The (110) face of MnNiAl2 intermetallic (P4/mmm, #123) (film thickness 5.9 Å) was studied in DFT (PBE), where its surface energy equals 1.80 J m⁻².
Within PBEsol+D3(BJ), a sheet of 4H-SnS2 (P6_3mc, #186) (1-layer) is found to have a VBM depth below vacuum of 6.75 eV. Measurements on SnS2 (P-3m1) find an ionisation energy of 6.44 eV (single crystal, 300 K, slight surface contamination, possible band bending, XPS).
Within PET-OMAD-S (machine-learned potential), vacancy-ordered double perovskite Rb2SnBr6(111) surface (Fm-3m, #225) (film thickness 12.7 Å) is found to have a surface energy of 0.04 J m⁻².
Within DFT (PBEsol), a neutral vacant Ti site (VTi) in titanium molybdenum palladium silicide (TiMoPd2Si4) (P4/mmm, #123) (32-atom host supercell, chemical potentials taken from the elemental phases) is found to have a formation enthalpy of 2.06 eV.
face-centered cubic Al was studied in EAM (force field), where its bulk modulus K equals 75 GPa. As measured, it has a bulk modulus of 70 GPa (typical value).
Within DFT (r2SCAN), ordered Hf0.5Ti0.5Ge0.5Si0.5O4 (Pm, #6) is found to have a direction-averaged hole mass m_h (harmonic mean) of 1.745 m₀ and an energy relative to the composition-weighted average of HfGe2SiO8 and HfTi2SiO8 in their Pm forms of -2.054 meV per atom.
alpha-cristobalite GeO2(001) surface (P4_12_12, #92) (film thickness 7.2 Å) was studied in HSE06@PBE, where its calculated lowest direct band-gap energy E_dir equals 4.088 eV. In experiments on bulk GeO2 (rutile, P42/mnm), the band gap is 4.68 eV (10 K, optical absorption).
Within HSE06@PBE, ordered In0.5Ga1.5O3 (Cm, #8) is found to have a calculated widest DOS gap near the Fermi level E_F of 3.285 eV and a calculated E_LUMO − E_HOMO of 3.285 eV. In experiments on In0.5Ga1.5O3 (alloy), the band gap is 4.55 eV (PLD film).
A neutral H interstitial defect (H_i) in epsilon-Ti2N (P4_2/mnm, #136) (Ti-rich environment, 24 atoms per supercell) was studied in PET-MAD-S 1.6 (machine-learned potential), where its formation enthalpy equals -0.30 eV.
A sheet of GeSb2Se2Te2 (R3m, #160) (1-layer) was studied in HSEsol (remark: doubtful), where its EA equals 4.11 eV.
The (100) face of tin silicide (SnSi2) (I4_1/amd, #141) (8.2 Å thick hydrogen-passivated film) was studied in DFT (PBEsol), where its film thickness t between the outermost non-hydrogen atom centers equals 6.244 Å and its d_min (non-H atoms only) equals 2.337 Å.
Within DFT (r2SCAN), the (0001) surface of Sc2O3 (P-3m1) (5.5 Å film) is found to have a surface energy of 0.65 J m⁻².
strontium cadmium zinc arsenide (SrCdZnAs2) (P3m1, #156) was studied in PET-OMAD-S (machine-learned potential) (remark: without LO-TO splitting), where its highest-frequency Γ mode without LO–TO splitting equals 192 cm-1.
Within rev-vdW-DF2, a sheet of GeBi2Te4 (R-3m, #166) (2-layer) is found to have an EA of 4.42 eV.
Within r²SCAN+D3(BJ), a sheet of ordered SnS1.5Se0.5 (Pmn2_1, #31) (2-layer) is found to have a calculated lowest direct band-gap energy E_dir of 1.300 eV.
ordered GaTe0.5Se0.5 (P3m1, #156) was studied in DFT (r2SCAN), where its calculated lowest direct band-gap energy E_dir equals 0.677 eV. When GaTe0.5Se0.5 (alloy, monoclinic, C2/m) is measured, the band gap is 1.8 eV (nanostructure, photoluminescence).
L10 PdAu was studied in DFT (PBE), where its volume per atom equals 16.6 Å³/atom.
ordered Cd0.5Hg0.5S0.5Se0.5(11-20) surface (R3m, #160) (film thickness 4.3 Å) was studied in hybrid DFT (HSE06), where its calculated lowest direct band-gap energy E_dir equals 2.418 eV.
Mg3Cu3Ag2 (C222) was studied in DFT (PBEsol), where its calculated energy band gap equals 0.00 eV.
Within DFT (PBEsol), SrCa2Ga3Ge3H3 (R3, #146) is found to have an E_form of -0.50 eV atom⁻¹.
ordered W0.6Mo0.4(100) surface (C2/m, #12) (film thickness 13.0 Å) was studied in DFT (PBE), where its D(E) averaged from about 0.2 eV below to about 0.2 eV above E_F equals 0.746 states/eV per atom.
Within SevenNet-l3i5+D3(BJ) (machine-learned potential), ordered Sb2Se1.5S1.5 (Pmn2_1, #31) is found to have a volume per atom of 25.1 Å³/atom.
Within DFT (r2SCAN), V substituting for Ta in TaSiC2 (P3m1) (1 in 9) is found to have a ΔE_sub of -0.12 eV.
Within DFT (PBEsol), chromium niobium oxide (CrNbO4) (I4_1md, #109) is found to have a volume per atom of 10.7 Å³/atom.